{"compound": "lanthanum zinc germanide (LaZnGe)", "space_group": "P63/mmc", "system": "using the CaZnGe cell parameters", "method": "r²SCAN", "elastic constant C33 [GPa]": 121.9, "elastic constant C44 [GPa]": 71.37, "Poisson's ratio (Hill)": 0.239, "longitudinal sound speed in the polycrystalline material [km/s]": 5.078, "polycrystalline transverse sound velocity [km/s]": 2.975, "Debye temperature from elastic constants [K]": 352.5}
{"compound": "ruthenium iodide (RuI3)", "space_group": "P63/mcm", "method": "PBEsol+DMFT", "maximum dynamically screened moment of a d shell in the paramagnetic state [Bohr magnetons]": 0.366, "largest equal-time local magnetic moment of any d shell [Bohr magnetons]": 1.458, "mass enhancement m*/m": 1.295}
{"compound": "C10H10FeN4O10", "space_group": "P-1", "measured": "volume = 10.39 Å³/atom (298 K, diffraction)", "method": "r2SCAN+rVV10", "volume per atom [A^3/atom]": 9.6}
{"compound": "CdZnSe2", "space_group": "Pmc21", "measured": "CdZnSe2 (alloy, F-43m): band gap = 2.1 eV (experimental value quoted from Adachi's 2009 compilation)", "method": "HSE", "calculated bandgap [eV]": 1.85}
{"compound": "double perovskite Sr2AlNbO6", "system": "under biaxial strain of -1.5% in the (001) plane", "method": "AM05", "effective mass of electrons [m_e]": 0.82}
{"compound": "platinum nickel palladium sulfide (Pt2NiPdS8)", "space_group": "P-1", "method": "MACE-MPA-0 (machine-learned potential)", "remark": "doubtful: it includes the strain energy of another functional's geometry", "E_f [eV per atom]": -0.24}
{"compound": "potassium zinc iodide (KZn2I5)", "space_group": "C2", "method": "AM05", "effective mass of electrons [m_e]": 0.40}
{"compound": "silver zinc tin sulfide (Ag2ZnSnS4)", "space_group": "Ama2", "method": "HSE", "calculated bandgap [eV]": 1.15}
{"compound": "magnesium zinc sulfide (Mg5Zn3S8)", "space_group": "Pm", "method": "PET-OMAD-S (machine-learned potential)", "volume per atom [A^3/atom]": 21.3}
{"compound": "Nd-Pd-Sn compound NdPd2Sn2", "space_group": "I4/mmm", "system": "-3% [100] uniaxial strain, lateral dimensions fixed", "method": "HSE", "remark": "doubtful", "electronic DOS in a window of about ±0.2 eV centered on the Fermi energy [states/eV per atom]": 0.431, "DOS spin polarization near E_F [%]": -5.33}
{"compound": "Au-Ag-Cu-Sn compound AuAg4CuSn4", "space_group": "Pm", "system": "under biaxial strain of -0.5% in the (100) plane", "method": "r²SCAN", "electronic DOS in a window of about ±0.2 eV centered on the Fermi energy [states/eV per atom]": 0.300}
{"compound": "Pt-Ir-Al compound PtIr3Al4", "space_group": "Im-3m", "method": "OFR2", "volume per atom [A^3/atom]": 13.6}
{"compound": "Nb-Mo compound Nb2Mo5", "space_group": "I4/mmm", "method": "r²SCAN", "electronic DOS in a window of about ±0.2 eV centered on the Fermi energy [states/eV per atom]": 0.508, "G_H [GPa]": 105.2, "polycrystalline Young's modulus (Hill) [GPa]": 275.9, "elastic constant C11 [GPa]": 442.8, "elastic constant C12 [GPa]": 148.3, "elastic constant C13 [GPa]": 145.4}
{"compound": "Ti-Co-Al compound Ti3Co4Al", "space_group": "P4/mmm", "method": "EAM (force field)", "remark": "without LO-TO splitting", "top zone-centre optical mode [cm^-1]": 315}
{"compound": "V-Cu compound VCu8", "space_group": "I4/mmm", "method": "PBEsol+DMFT", "maximum dynamically screened moment of a d shell in the paramagnetic state [Bohr magnetons]": 2.782, "largest equal-time local magnetic moment of any d shell [Bohr magnetons]": 3.117}
{"compound": "strontium gold oxide (SrAu2O2)", "space_group": "I41/amd", "method": "vdW-DF3-opt1", "calculated minimum vertical band gap [eV]": 1.615}
{"compound": "Fe3GaSn2", "space_group": "P6/mmm", "method": "SCAN", "remark": "not the ground state", "volume per atom [A^3/atom]": 16.8}
{"compound": "gold indium antimonide (Au6InSb)", "space_group": "Pmm2", "system": "-1.5% uniaxial strain parallel to [100]", "method": "GGA-PBEsol", "volume per atom [A^3/atom]": 18.3}
{"compound": "C3NH5Br", "system": "two-dimensional structure", "method": "GGA-PBEsol", "remark": "doubtful: two programs disagree under PBEsol", "effective mass of electrons [m_e]": 6.73}
{"compound": "TeI4", "space_group": "I41/amd", "system": "under biaxial strain of -1.2% in the (001) plane", "method": "r2SCAN+D3(BJ)", "volume per atom [A^3/atom]": 42.0}
{"compound": "Zr-Ga compound Zr3Ga2", "space_group": "P4/mbm", "method": "LDA", "electronic DOS in a window of about ±0.2 eV centered on the Fermi energy [states/eV per atom]": 1.023}
{"compound": "hexagonal WC", "space_group": "P-6m2", "system": "+3% [11-20] uniaxial strain, lateral dimensions fixed", "measured": "unstrained WC (P-6m2): band gap = 0 eV (a metal, no gap)", "method": "HSE", "calculated bandgap [eV]": 0.00}
{"compound": "lutetium molybdenum nitride (LuMoN2)", "space_group": "R-3m", "method": "PET-OMAD-S (machine-learned potential)", "B_0 [GPa]": 235}
{"compound": "CClN", "space_group": "I4mm", "system": "at 2 GPa", "method": "DD-PBE0", "calculated minimum vertical band gap [eV]": 8.592, "median of the energy distribution of optical transitions [eV]": 12.89}